Calculated properties

Task: estimate the PBE+U result for CoO5S2 (C2/c, monoclinic).
Answer: highest spin magnetic moment among all atomic sites 2.760 μ_B

Task: estimate the LDA result for AlGaNi2 (P4/mmm, tetragonal) ((110) biaxial strain, ε = -2%).
Answer: volume 11.3 Å^3/atom

Q: What does PBE+D3(BJ) give for CsCl-type LiMg?
A: The theoretical bandgap energy is 0.00 eV.

Task: estimate the MACE-MPA-0 (machine-learned potential) result for Ti2AlN3 (P63mc) (on the lattice of In2AlN3) (remark: without LO-TO splitting).
Answer: ω_max(Γ) 409 cm^-1

Q: What does GFN1-xTB (tight binding) give for CNTi2 (Pmm2, orthorhombic) ((100) biaxial strain, ε = +2.4%)?
A: The total energy per atom referenced to zero strain is 16.51 meV/atom and the average in-plane stress (tensile positive) is 10.20 GPa.

Task: estimate the PBEsol result for NbO4V (Cmmm, orthorhombic) ((001) biaxial strain, ε = +1.5%).
Answer: longest center-to-vertex distance in the V coordination polyhedron 1.997 Å and lattice strain Δd/d_0 of the (001) planes -1.312 %

Q: What does PBE give for Bi4CdO12Zn (Pm, monoclinic) ((100) biaxial strain, ε = -0.8%)?
A: The longest center-to-vertex distance in the Zn coordination polyhedron is 2.270 Å and the lattice strain Δd/d_0 of the (100) planes is 0.651 %.

In experiments on Ta (Im-3m), the volume is 18.06 Å³/atom (diffraction).
Q: What does LDA give for tantalum (Ta) (Im-3m, cubic)?
A: The volume is 17.1 Å^3/atom.

Q: What does EAM (force field) give for Co2Fe3Pt (P-3m1, trigonal)?
A: The volume is 11.5 Å^3/atom.

Q: What does PBEsol give for Ti3MoAl8 (Imm2) (-3% uniaxial strain along [100])?
A: The longest center-to-vertex distance in the Al coordination polyhedron is 2.917 Å and the average transverse strain is 1.066 %.

Q: What does MACE-MPA-0 (machine-learned potential) give for HfVSe4 (Cmmm)?
A: The volume is 23.9 Å^3/atom.

Task: estimate the r2SCAN result for MgO2Zn (R3m, rhombohedral) ((0001) biaxial strain, ε = +1.2%).
Answer: effective mass of electrons 0.27 mₑ